First-principles data

1. rock-salt LiBr in Fm-3m: PET-OMat (a learned potential that was trained on PBE), at its own relaxed structure and not DFT's atomic volume 20.9 Å³ per atom; vs experiment: volume 20.81 Å³/atom (diffraction)
2. orthorhombic Ca2Ge: r²SCAN a 7.652 Å, length of lattice vector b 4.834 Å, cell parameter along the c axis 9.007 Å; vs experiment: a = 7.734, b = 4.834, c = 9.069 Å (diffraction, on the paper's own axes)
3. Fe4O5 in Cmcm: r²SCAN+rVV10 formation energy -1.55 eV per atom
4. FePS3 in C2/m: vdW-DF3-opt2 local spin moment on Fe 0.00 μ_B; vs experiment: ordered moment 4.52 μB (monoclinic layered, single crystal, for Fe, 2 K, single-crystal neutron diffraction)
5. schreibersite (Fe3P): r²SCAN net magnetic moment μ 1.74 Bohr magnetons per atom; vs experiment: saturation moment per atom 1.38 μB
6. Cs2W3O9(TeO3) in P63: r²SCANh calculated smallest direct gap 3.96 eV
7. zinc telluride (ZnTe): rev-vdW-DF2 a 6.139 Å; vs experiment: a = 6.09 Å (zincblende, 300 K)
8. tetragonal MoSi2: r²SCAN+D3 atomic volume 13.2 Å³ per atom; vs experiment: volume 13.42 Å³/atom (diffraction)
9. orthorhombic SiSe2 in Ibam, geometry from r2SCAN plus rVV10 nonlocal correlation: G0W0 from PBE calculated Eg 3.30 eV; vs experiment: SiSe2 (phase not stated): band gap 2.4 eV
10. pyrite-type MnSe2 in Pa-3, geometry: r2SCAN: LC-ωPBE calculated Eg 6.31 eV
11. ilmenite CoTiO3: HSE calculated smallest direct gap 3.77 eV
12. rutile NiF2 in P42/mnm: MS2 (remark: in its own antiferromagnetic order) net magnetic moment μ 0.00 Bohr magnetons per atom
13. face-centered tetragonal In: GGA-PBEsol G_iso 8.45 GPa, aggregate Young's modulus 23.8 GPa, Poisson's ratio (polycrystalline average) 0.412, stiffness matrix element C11 69.0 GPa, stiffness matrix element C12 28.2 GPa, stiffness matrix element C13 39.5 GPa; vs experiment: shear modulus 3.73 GPa (face-centred tetragonal), Young's modulus 12.7 GPa, Poisson's ratio 0.45 (cast), C11 45.2 GPa (tetragonal, single crystal), C12 40.06 GPa (tetragonal, single crystal, 300 K, adiabatic), C13 41.5 GPa (body-centered tetragonal, single crystal, 298 K, adiabatic)
14. α-quartz-type GaAsO4: B3LYP calculated Eg 5.46 eV
15. neodymium telluride (NdTe2) in P4/nmm: r²SCAN0 a 4.492 Å, cell parameter along the c axis 9.139 Å; vs experiment: a = 4.413, c = 9.026 Å (diffraction)
16. B2 ZrRu: BEEF-vdW atomic volume 17.6 Å³ per atom; vs experiment: volume 17.16 Å³/atom (diffraction)
17. B1 CrN: rVV10 local spin moment on Cr 2.07 μ_B; vs experiment: ordered moment 2.4 μB (for Cr, in the orthorhombic phase below the Néel point, by neutron diffraction)
18. gamma′-Ni3Al: r²SCAN+rVV10 G_iso 105 GPa, aggregate Young's modulus 269 GPa, Poisson's ratio (polycrystalline average) 0.285, stiffness matrix element C11 283 GPa, stiffness matrix element C12 171 GPa, stiffness matrix element C13 171 GPa; vs experiment: shear modulus 77.8 GPa (L1_2), Young's modulus 201 GPa (γ', polycrystalline average), Poisson's ratio 0.305 (polycrystal, 298 K), C11 230 GPa, C12 148 GPa (L1_2, single crystal, 298 K)
19. 1T-PtS2: DFT-LDA a 3.563 Å, cell parameter along the c axis 4.523 Å; vs experiment: a = 3.543, c = 5.039 Å (Cd(OH)2 type, 293 K, X-ray powder diffraction)
20. MnP-type IrSi: r²SCAN E_coh 6.63 eV per atom
21. A15 Cr3Ir: AM05 formation energy -0.07 eV per atom
22. CeRu4P12 in Im-3: optB86b-vdW local spin moment on Ce 0.00 μ_B
23. vacancy-ordered double perovskite Cs2TeI6, geometry from r2SCAN plus rVV10 nonlocal correlation: PBE0 calculated smallest direct gap 2.74 eV
24. B3 AlP: PBE+D3 G_iso 47.1 GPa, aggregate Young's modulus 120 GPa, Poisson's ratio (polycrystalline average) 0.274, stiffness matrix element C11 130 GPa, stiffness matrix element C12 67.6 GPa, stiffness matrix element C13 67.6 GPa